DFT results

RhLi₂O₂F (No. 164) | SOGGA11 (remark: without LO-TO splitting) | top zone-centre optical mode 582 cm-1
GeSiC (No. 44), [100] axis strained by +3%, remaining dimensions unchanged | GFN1-xTB (tight binding) (remark: without LO-TO splitting) | top zone-centre optical mode 535 cm-1
ordered Mg₀.₂Zn₀.₈Te (No. 166) | SevenNet-0 (machine-learned potential) (remark: without LO-TO splitting) | top zone-centre optical mode 215 cm-1
Li₂NaBrI₂ (No. 139), P = 2 GPa | PBEsol (remark: without LO-TO splitting) | top zone-centre optical mode 206 cm-1
Y₂CN₂O₂ (No. 164), +1.5% (0001) biaxial strain | r2SCAN (remark: without LO-TO splitting) | top zone-centre optical mode 2153 cm-1
Co₃IrZr₂ (No. 166) | PBEsol (remark: without LO-TO splitting) | top zone-centre optical mode 305 cm-1
Al₃B₂P₄Sb (No. 160) | MACE-MPA-0 (machine-learned potential) (remark: without LO-TO splitting) | top zone-centre optical mode 561 cm-1
SnPbSSe (No. 8) | LDA (remark: without LO-TO splitting) | top zone-centre optical mode 246 cm-1
Zn₄HgSSe₄ (No. 119) | Stillinger-Weber (force field) (remark: without LO-TO splitting) | top zone-centre optical mode 428 cm-1
Zn₂Sr₂Sb₂O (No. 194) | r2SCAN (remark: without LO-TO splitting) | top zone-centre optical mode 561 cm-1
GaZnHfMg (No. 47), +0.75% (010) biaxial strain | HSE06 (remark: without LO-TO splitting) | top zone-centre optical mode 291 cm-1
Cd3HgTl4Cl4 (I-42m), -1.2% biaxial strain in the (001) plane | PBEsol (remark: without LO-TO splitting) | top zone-centre optical mode 117 cm-1
ordered Ge₀.₈Si₀.₂ (No. 12) | PBEsol (remark: without LO-TO splitting) | top zone-centre optical mode 388 cm-1
Ca2InGaP2 (P4mm), at 3 GPa | HISS (remark: without LO-TO splitting) | top zone-centre optical mode 412 cm-1
Zn₂Pb₂SSe₃ (No. 6) | PBEsol (remark: without LO-TO splitting) | top zone-centre optical mode 247 cm-1
V₃HfP₂ (No. 107), +0.75% (110) biaxial strain | HSE06 (remark: without LO-TO splitting) | top zone-centre optical mode 435 cm-1
AlNi₂Pd (No. 123), -0.5% uniaxial strain parallel to [001] | PBEsol (remark: without LO-TO splitting) | top zone-centre optical mode 309 cm-1
NbSn3S2Se6 (P3m1) | rVV10 (remark: doubtful: it relaxed to a cell whose proportions differ from the given one's by over 8%; without LO-TO splitting) | top zone-centre optical mode 283 cm-1
SrHSI (No. 186) | HSE06 (remark: doubtful: the cell may not be fully relaxed; without LO-TO splitting) | top zone-centre optical mode 2705 cm-1
Al₂InN₃ (No. 156) | r2SCAN (remark: without LO-TO splitting) | top zone-centre optical mode 844 cm-1
PtW (No. 51) | PBEsol (remark: without LO-TO splitting) | top zone-centre optical mode 187 cm-1
In₃P₂N (No. 156) | r2SCAN (remark: without LO-TO splitting) | top zone-centre optical mode 504 cm-1
CsRb2KF4 (Imm2) | PBE0 (remark: without LO-TO splitting) | top zone-centre optical mode 294 cm-1
BaCaAs2 (P-6m2), -2% uniaxial strain along [1-100] | HSE06 (remark: without LO-TO splitting) | top zone-centre optical mode 230 cm-1
fluorite-type In₂Au, [111] axis strained by +1.6%, remaining dimensions unchanged | PBEsol+SOC (remark: without LO-TO splitting) | top zone-centre optical mode 119 cm-1
RhRuLa (No. 74) | PET-OMat-S (machine-learned potential) (remark: without LO-TO splitting) | top zone-centre optical mode 226 cm-1
ZnSrBaSi (No. 160) | PET-OMat-S (machine-learned potential) (remark: without LO-TO splitting) | top zone-centre optical mode 276 cm-1
LaPtI (P-3m1), +1.5% biaxial strain in the (0001) plane | rVV10 (remark: without LO-TO splitting) | top zone-centre optical mode 158 cm-1
α-GaTe, [010] axis strained by +4.5%, remaining dimensions unchanged | r2SCAN+D3(BJ) (remark: without LO-TO splitting) | top zone-centre optical mode 280 cm-1 [observed: unstrained GaTe (C2/m): highest zone-centre phonon 284 cm⁻¹ (Raman scattering)]
In₂Ag₄CaSr₅ (No. 12) | PET-OMat-S (machine-learned potential) (remark: without LO-TO splitting) | top zone-centre optical mode 158 cm-1
Pd3WS3Se2 (Cm) | r2SCAN (remark: without LO-TO splitting) | top zone-centre optical mode 390 cm-1
AuYSTe (No. 166) | r2SCAN+D3(BJ) (remark: without LO-TO splitting) | top zone-centre optical mode 292 cm-1